- Ba<sub>2</sub>CdB<sub>2</sub>O<sub>6</sub> in No. 12: hybrid DFT (HSE06) volume per atom 13.7 A^3/atom
- HfGeO4 in P4/nbm: SevenNet-0 (machine-learned potential) volume per atom 10.4 A^3/atom; vs experiment: HfGeO4 (I41/a): volume 10.34 Å³/atom (diffraction)